Simulation summary

- intermetallic ReMn5Pt2 (space group P4/mmm, No. 123), biaxially strained by -3% in the (001) plane: DFT (PBE) unit cell dimension a 3.662 Å, lattice constant c 7.532 Å, crystal density 13.99 g/cm3, mean NN distance 2.589 Å, minimum first-shell distance around Pt 2.589 Å, d_max from Pt to its first coordination shell 2.634 Å
- CuPt-ordered In0.5Ga0.5P (space group R3m, No. 160): AM05 V/N 23.2 Å³ per atom
- intermetallic Fe2PtNi9 (space group Cmmm, No. 65), under uniaxial strain of -0.8% in the [100] direction: EAM (force field) E_strained − E_unstrained 0.464 meV per atom, stress along the uniaxial loading direction (positive for tension) -1.706 GPa
- TiNb2Mo5 (space group Cm): MACE-MPA-0 (machine-learned potential) compression modulus 253 GPa
- Ga3PAs2 (space group P3m1, No. 156): PET-OMAD-S (machine-learned potential) polycrystalline shear modulus in the Voigt-Reuss-Hill approximation 38.75 GPa, Young's modulus (Voigt–Reuss–Hill average) 97.75 GPa, elastic stiffness c11 128.4 GPa, elastic stiffness c12 42.79 GPa, elastic stiffness c13 33.89 GPa, elastic stiffness c33 136.7 GPa
- intermetallic Fe6NiPt (space group P4/mmm, No. 123): DFT (PBEsol) V/N 11.8 Å³ per atom
- CsGeI2Br (space group Fmmm, No. 69): DFT (PBE) (remark: doubtful) average electron effective mass 0.16 m_e
- cadmium indium oxide Cd2InO (space group Cmcm, No. 63): DFT (PBE) (remark: without LO-TO splitting) maximum zone-center phonon frequency (no LO-TO splitting) 358 1/cm
- rutile-type NiF2, biaxially strained by +3% in the (001) plane: DFT-LDA (remark: doubtful) V/N 10.3 Å³ per atom [observed: unstrained NiF2 (P42/mnm): volume 11.11 Å³/atom (diffraction)]
- Ca2TiZrO6 (space group P4/mmm): r2SCAN meta-GGA crystal density 4.121 g/cm3, mean NN distance 2.127 Å, unit cell dimension a 5.625 Å, lattice constant c 4.014 Å, average distance from the Ca site to its 12 nearest neighbors 2.822 Å
- potassium platinum carbide K2PtC2 (space group P-3m1, No. 164): DFT-LDA (remark: doubtful) directionally averaged hole effective mass (harmonic mean) 0.458 m_e
- hcp Mg (space group P63/mmc), +2.25% uniaxial strain along [11-20]: LAK (remark: doubtful) E_strained − E_unstrained 0.051 meV per atom
- ordered GaTe0.25Se0.75 (space group P3m1, No. 156), +2.4% biaxial strain in (0001), no Poisson relaxation: HSE06@PBE calculated Eg (direct) 0.530 eV
- barium hafnium titanium oxide Ba3HfTi2O9 (space group Pmm2, No. 25): r2SCAN meta-GGA average electron effective mass 0.89 m_e
- HfCrNO (space group R3m, No. 160): LAK magnetic moment 0.25 Bohr magnetons per atom
- gadolinium ruthenium germanide GdRu2Ge2 (space group I4/mmm, No. 139), cell parameters taken from GdRu2Si2: DFT (PBEsol) magnetic moment 1.42 Bohr magnetons per atom [observed: unstrained GdRu2Ge2 (I4/mmm): saturation moment per atom 1.4 μB (in a saturating field, 2 K, vibrating-sample magnetometry)]
- Li2NbAsO6 (space group R3), -1.5% uniaxial strain along [0001]: HSE06@PBE calculated Eg (direct) 4.895 eV
- InS, sheet, +0.75% uniaxial strain in its plane, at right angles to a shortest lattice vector: PBE+SOC (remark: doubtful) directionally averaged hole effective mass (harmonic mean) 3.299 m_e
- lanthanum yttrium aluminum oxide La2YAl3O9 (space group P4/mmm, No. 123), +1.5% biaxial strain in (001), no Poisson relaxation: DFT (PBE) E_strained − E_unstrained 6.670 meV per atom, mean in-plane stress (negative in compression) 6.363 GPa
- ordered Ga0.5Al1.5O3 (space group R3, No. 146), biaxially strained by +2.4% in the (0001) plane: HSE06@PBE calculated Eg (direct) 5.679 eV [observed: Ga0.5Al1.5O3 (alloy, R-3c): band gap 7.88 eV (film, XPS energy-loss onset)]
- ScIn2N3 (space group Cmc21), +1% uniaxial strain along [001]: r2SCAN meta-GGA unit cell dimension a 10.59 Å, b-axis lattice constant 6.110 Å, lattice constant c 5.670 Å, crystal density 5.730 g/cm3, mean NN distance 2.124 Å, minimum first-shell distance around In 2.165 Å
- manganese cobalt germanide MnCoGe (space group P63/mmc, No. 194), biaxially strained by +2% in the (0001) plane: r2SCAN meta-GGA (remark: doubtful) V/N 13.1 Å³ per atom
- ordered PbS0.5Se0.5 (space group P4/nmm, No. 129), under uniaxial strain of -1.6% in the [001] direction: r2SCAN meta-GGA unit cell dimension a 4.304 Å, lattice constant c 11.98 Å, crystal density 7.859 g/cm3, mean NN distance 2.959 Å, minimum first-shell distance around Pb 2.920 Å, d_max from Pb to its first coordination shell 3.068 Å
- intermetallic CoNiCu2 (space group P3m1, No. 156), biaxially strained by -3% in the (0001) plane: rSCAN magnetic moment 0.61 Bohr magnetons per atom